{"formula": "Ag3Au", "sg": "P4/mmm", "xc": "GGA-PBEsol", "V/N [A^3/atom]": 16.7}
{"formula": "La2MnSb4", "sg": "P-4m2", "xc": "GGA-PBEsol", "V/N [A^3/atom]": 27.6}
{"formula": "Ge2SiN4", "sg": "P2_1/m", "xc": "HSE06@PBE", "computed energy gap [eV]": 4.62}
{"formula": "Co3Cu", "sg": "P4/mmm", "xc": "LDA", "magnetic moment per atom [μB per atom]": 1.17}
{"formula": "AuPdIn", "sg": "F-43m", "xc": "GGA-PBEsol", "remark": "without LO-TO splitting", "highest phonon wavenumber at q = 0 (without LO–TO splitting) [cm-1]": 162}
{"formula": "Si7C", "sg": "P3m1", "case": "+1.6% uniaxial strain along [11-20], other dimensions held", "xc": "GGA-PBE", "average nearest-neighbor distance ⟨d_NN⟩ [Å]": 2.195, "minimum first-shell coordination distance d_min of C [Å]": 1.920, "longest C bond length in the first coordination shell [Å]": 1.920}
{"formula": "wurtzite SiGe", "sg": "P6_3mc", "xc": "PET-OMAD-S (machine-learned potential)", "total energy with respect to the I-4m2 structure [meV/atom]": -201.0}
{"formula": "α-PbO2-type SnO2", "sg": "Pbcn", "xc": "PET-OMat-S+D3(BJ) (machine-learned potential)", "V/N [A^3/atom]": 12.2, "measured": "SnO2 (P42/mnm): volume 11.92 Å³/atom (diffraction)"}